DFT results

Calculations on KClF6 [R-3] with TASK yield a calculated minimum direct band gap of 3.856 eV.
Calculations on Zr2N2Se [P6_3/mmc] with HISS yield a calculated minimum direct band gap of 2.959 eV.
With r2SCAN+D3(BJ)-ATM+SOC, we obtain for stannite CuZn2InS4 a calculated minimum direct band gap of 1.174 eV.
Calculations on the (10-10) surface of BaPdO3 [P63mc] (9.8 Å film) with hybrid DFT (HSE06) yield a calculated minimum direct band gap of 3.631 eV.
Calculations on the SrCaHgP2(010) surface [Cmc2_1] (d_slab = 8.3 Å) with vdW-DF-C09 yield a calculated minimum direct band gap of 0.814 eV.
With HISS, we obtain for SiC [R3m] a calculated minimum direct band gap of 3.891 eV and a hole effective mass m_h* harmonically averaged over directions of 0.628 m_e. As measured, SiC (3C, F-43m) has a smallest direct gap of 6.0 eV (298 K). As measured, SiC (alpha, wurtzite, P63mc) has a hole mass of 1 m_e (300 K).
With hybrid DFT (HSE06), we obtain for the wurtsalt ZnZrN2(11-20) surface (d_slab = 4.9 Å) a calculated minimum direct band gap of 2.874 eV.
With rev-vdW-DF2, we obtain for the ordered Ge0.8Si0.2(100) surface [C2/m] (H-passivated thin film, t = 17.2 Å) a calculated minimum direct band gap of 0.953 eV. When Ge0.8Si0.2 (hexagonal (lonsdaleite, 2H) random alloy, P63/mmc) is measured, the band gap is 0.57 eV (nanostructure, 4 K, photoluminescence).